CeNI in P4/nmm by r2SCAN+D3(BJ) -> ρ 6.337 g/cm^3, average nearest-neighbour interatomic distance 2.665 Å, lattice constant a 3.997 Å, unit-cell parameter c 9.220 Å, mean Ce-site bond distance (CN = 4) 2.285 Å
Cu2V3 in I4/mmm, at a pressure of 6 GPa by HSE06 hybrid DFT (remark: without LO-TO splitting) -> highest-frequency Γ mode without LO–TO splitting 335 cm-1
La2PdSi in Amm2, on the lattice of La2CuSi by r2SCAN meta-GGA -> electron-phonon mass enhancement parameter λ 0.779, electron mean free path at 300 K 2.407 nm
CaGa3Al in I4mm, on the lattice of BaGa3Al by OFR2 -> calculated band gap 0.00 eV
Ti4Ga3Hg in I4/mmm, on the lattice of Ti4Cu3Hg by DFT-LDA -> density of electronic states g(E) within roughly 0.2 eV on either side of the Fermi level 0.747 states/eV per atom
Cu3Pt2 in R-3m, biaxial ε∥ = +1.2%, (0001) plane by HSE06 hybrid DFT -> V/N 13.6 Å^3/atom
α-SnS, biaxial ε∥ = -1.5%, (001) plane by GW (G₀W₀@r2SCAN) -> calculated minimum direct energy gap 1.755 eV [observed: unstrained SnS (alpha-SnS, orthorhombic Pnma): smallest direct gap = 1.3 eV (single crystal, 300 K, spectroscopic ellipsometry)]
Nb3W2Mo in Amm2 by r2SCAN meta-GGA -> density of electronic states g(E) within roughly 0.2 eV on either side of the Fermi level 0.643 states/eV per atom, direction-averaged ωp 7.581 eV, direction-averaged ρλ 7.263 10⁻¹⁶ Ω m²